Crystal & Symmetry & Functional & Remark & Result & measured \\
\hline
SrRuO$_{4}$ (strontium ruthenium oxide) & I4$_{1}$/a & DFT (PBE) & - & largest atomic moment 0.74 μB; magnetisation 0.00 T; lead of parallel spins over the best other order -21 meV per magnetic atom & - \\
manganese tantalate (MnTa$_{2}$O$_{6}$) & P4$_{2}$/mnm & PBE+U & - & largest atomic moment 4.23 μB; magnetisation 0.00 T; lead of parallel spins over the best other order -4 meV per magnetic atom & - \\
Li$_{2}$CuMn$_{3}$N$_{3}$ (lithium copper manganese nitride) & Pmmn & r2SCAN meta-GGA & - & largest atomic moment 2.96 μB; magnetisation 0.00 T; size of the spin polarisation at Fermi level 0.0 %; lead of parallel spins over the best other order -298 meV per magnetic atom & - \\
KCuF$_{4}$ (potassium copper fluoride) & Cmc2$_{1}$ & HSE06+D3 & - & largest atomic moment 1.24 μB; magnetisation 0.00 T; lead of parallel spins over the best other order -119 meV per magnetic atom & - \\
KCrIrAs2 & I-4m2 & r2SCAN meta-GGA & - & largest atomic moment 2.75 μB; magnetisation 0.00 T; size of the spin polarisation at Fermi level 0.0 %; lead of parallel spins over the best other order -6 meV per magnetic atom & - \\
Rb$_{2}$HgVCl$_{6}$ (rubidium mercury vanadium chloride) & P-3m1 & r2SCAN+U & - & largest atomic moment 2.51 μB; magnetisation 0.00 T; lead of parallel spins over the best other order -1 meV per magnetic atom & - \\
K$_{3}$Sc$_{2}$V$_{2}$F$_{13}$ (potassium scandium vanadium fluoride) & I4/mmm & r2SCAN+U & - & largest atomic moment 2.23 μB; magnetisation 0.00 T; lead of parallel spins over the best other order -34 meV per magnetic atom & - \\
Cr$_{2}$TaWO$_{8}$ (chromium tantalum tungsten oxide) & P2 & r2SCAN meta-GGA & - & largest atomic moment 2.57 μB; magnetisation 0.64 T; size of the spin polarisation at Fermi level 100 %; lead of parallel spins over the best other order 18 meV per magnetic atom & - \\
U$_{3}$Os$_{3}$Pt$_{2}$Si (uranium osmium platinum silicide) & R3m & r2SCAN meta-GGA & the magnetic order is undecided & largest atomic moment 2.26 μB; magnetisation 0.00 T; size of the spin polarisation at Fermi level 0.0 %; lead of parallel spins over the best other order -3 meV per magnetic atom & - \\
TiFe$_{2}$Ge$_{2}$ (titanium iron germanide) & I4/mmm & r2SCAN meta-GGA & - & largest atomic moment 2.67 μB; magnetisation 0.90 T; size of the spin polarisation at Fermi level 14 %; lead of parallel spins over the best other order 7 meV per magnetic atom & - \\
CaGd$_{2}$InN (calcium gadolinium indium nitride) & P4/mmm & r2SCAN meta-GGA & - & largest atomic moment 7.01 μB; magnetisation 0.00 T; size of the spin polarisation at Fermi level 0.0 %; lead of parallel spins over the best other order -35 meV per magnetic atom & - \\
Zr$_{8}$Fe$_{4}$B (zirconium iron boride) & Fd-3m & DFT (PBEsol) & the magnetic order is undecided & largest atomic moment 0.49 μB; magnetisation 0.00 T; size of the spin polarisation at Fermi level 0.0 %; lead of parallel spins over the best other order 0.0 meV per magnetic atom & - \\
Li$_{2}$Fe$_{4}$O$_{7}$ (lithium iron oxide) & P2$_{1}$ & HSE06 hybrid DFT & - & largest atomic moment 3.72 μB; magnetisation 0.00 T; lead of parallel spins over the best other order -285 meV per magnetic atom & - \\
Cs$_{2}$Fe$_{2}$AuO$_{3}$ (cesium iron gold oxide) & P6$_{3}$ & r2SCAN meta-GGA & the magnetic order is undecided & largest atomic moment 3.40 μB; magnetisation 0.00 T; lead of parallel spins over the best other order -361.6 meV per magnetic atom & - \\
LiY$_{2}$NiO$_{6}$ (lithium yttrium nickel oxide) & P2$_{1}$/c & r2SCAN meta-GGA & - & largest atomic moment 0.16 μB; magnetisation 0.11 T; size of the spin polarisation at Fermi level 100 %; lead of parallel spins over the best other order 27 meV per magnetic atom & - \\
Cu$_{2}$Al$_{2}$CrSe$_{5}$ (copper aluminum chromium selenide) & C2 & r2SCAN+rVV10 & - & largest atomic moment 3.46 μB; magnetisation 0.21 T; size of the spin polarisation at Fermi level 100 %; lead of parallel spins over the best other order 7.6 meV per magnetic atom & - \\
6R-tantalum disulfide & R3m & r2SCAN+rVV10 & the magnetic order is undecided & largest atomic moment 0.06 μB; magnetisation 0.00 T; size of the spin polarisation at Fermi level 0.0 % & - \\
SrRe$_{2}$Ge$_{2}$ (strontium rhenium germanide) & I4/mmm & r2SCAN meta-GGA & - & largest atomic moment 0.21 μB; magnetisation 0.07 T; size of the spin polarisation at Fermi level 14 %; lead of parallel spins over the best other order 1 meV per magnetic atom & - \\
UNbO$_{4}$(OH)$_{2}$ & P2$_{1}$/c & r2SCAN+rVV10 & - & largest atomic moment 0.87 μB; magnetisation 0.00 T; lead of parallel spins over the best other order -1 meV per magnetic atom & - \\
K5Te3 & I4/mcm & DFT (PBE) & - & largest atomic moment 0.31 μB; magnetisation 0.03 T; lead of parallel spins over the best other order 0.0 meV per magnetic atom & - \\
Sr$_{2}$TaMoO$_{6}$ (strontium tantalum molybdenum oxide) & P4/mbm & r2SCAN meta-GGA & - & largest atomic moment 1.14 μB; magnetisation 0.00 T; size of the spin polarisation at Fermi level 0.0 %; lead of parallel spins over the best other order -334 meV per magnetic atom & - \\
KCrTe2 & P-3m1 & r2SCAN+rVV10 & the magnetic order is undecided & largest atomic moment 3.22 μB; magnetisation 0.00 T; lead of parallel spins over the best other order -1 meV per magnetic atom & - \\
copper manganese antimonide (MnCuSb) & F-43m & DFT (PBE) & - & largest atomic moment 3.91 μB; magnetisation 0.00 T; size of the spin polarisation at Fermi level 0.0 %; lead of parallel spins over the best other order -34 meV per magnetic atom & ordered moment = 3.8 μB (single crystal, for Mn, single-crystal neutron diffraction at low temperature) \\
cesium chromium trichloride (CsCrCl$_{3}$) & P3$_{1}$21 & r2SCAN+U & - & largest atomic moment 3.49 μB; magnetisation 0.35 T; lead of parallel spins over the best other order 54 meV per magnetic atom & CsCrCl3 (phase not stated): ordered moment = 3.2 μB (for Cr, neutron diffraction) \\